cesium lutetium fluoride (CsLu2F7) (Cmmm); GGA-PBE; volume: 17.6 Å³ per atom
intermetallic VOs3 (P6_3/mmc); GGA-PBE; volume: 14.1 Å³ per atom
Br1 Cr2 Se1 Te1 (Pnma); r²SCAN; volume: 24.5 Å³ per atom
rubidium sodium praseodymium arsenide (Rb2NaPrAs2) (P-4m2); r²SCAN; volume: 34.2 Å³ per atom
intermetallic PrPt (Cmcm); r²SCAN; volume: 24.6 Å³ per atom
Cu3 Se2 Te2 V1 (Cmm2); r²SCAN; volume: 23.7 Å³ per atom
CsLiSO4 (F-43m); HSE; volume: 17.2 Å³ per atom; vs measured: CsLiSO4 (Pnma): volume 16.19 Å³/atom (diffraction)
intermetallic BaNi3In4Ga (P6/mmm); r²SCAN; volume: 22.4 Å³ per atom
ytterbium vanadium oxide (YbVO4) (Cmcm); r²SCAN; volume: 14.4 Å³ per atom; vs measured: YbVO4 (I41/amd): volume 12.87 Å³/atom (diffraction)
In2 Po4 Ra1 (Fddd); r²SCAN; volume: 43.7 Å³ per atom
Sb2 Si1 Zr4 (I4/mcm); GGA-PBE; volume: 22.5 Å³ per atom
barium yttrium copper oxide (BaYCu2O5) (P4/mmm); r²SCAN; volume: 12.4 Å³ per atom
YCr2Si2 (I4/mmm); r²SCAN; volume: 17.0 Å³ per atom
Li3 S4 Sb1 (Pmn2_1); r2SCANh; volume: 21.9 Å³ per atom
rubidium tin iodide (Rb2SnI6) (P4/mnc); r2SCAN+rVV10; volume: 41.7 Å³ per atom; vs measured: Rb2SnI6 (Fm-3m): volume 43.36 Å³/atom (diffraction)
FeNi (Pnma); GGA-PBE; volume: 11.3 Å³ per atom; vs measured: FeNi (P4/mmm): volume 11.49 Å³/atom (diffraction)
zirconium rhodium silicide (ZrRh2Si2) (I4/mmm); r²SCAN; volume: 15.2 Å³ per atom
K2SnAs2S6 (P-3); GGA-PBE; volume: 26.8 Å³ per atom; vs measured: volume 25.59 Å³/atom (293 K, diffraction)
strontium tin sulfide (SrSnS2) (Pc); vdW-DF-cx; volume: 26.1 Å³ per atom
rubidium thallium scandium fluoride (Rb2TlScF6) (F-43m); HSE; volume: 20.3 Å³ per atom
Ti2W2Os2Si3 (Ima2); GGA-PBE; volume: 14.6 Å³ per atom
intermetallic Ir2ZrAl (P6_3/mmc); GGA-PBE; volume: 16.9 Å³ per atom
francium barium antimonide (FrBaSb) (P4/nmm); r2SCAN+rVV10; volume: 52.3 Å³ per atom
Lu2Ru3Zn (P63/mmc); r²SCAN; volume: 17.2 Å³ per atom
TbCrO4 (P21/c); r2SCAN+U; volume: 12.4 Å³ per atom; vs measured: TbCrO4 (I41/amd): volume 13.44 Å³/atom (diffraction)
UTaTe8 (P4/mcc); r²SCAN; volume: 32.4 Å³ per atom
Na2AgBr3 (P-3m1); optB86b-vdW; volume: 25.4 Å³ per atom
vanadium carbide (V3C2) (Cmcm); r²SCAN; volume: 9.7 Å³ per atom
Li2 Mn1 O1 Te1 (P4/mmm); GGA-PBE; volume: 14.7 Å³ per atom
LaRhAsO (P4/nmm); r²SCAN; volume: 18.3 Å³ per atom
Fe3 H1 O5 (Cm); r²SCAN; volume: 11.0 Å³ per atom
tantalum vanadium iron antimonide (Ta2VFe3Sb3) (Imm2); r2SCAN+rVV10; volume: 16.7 Å³ per atom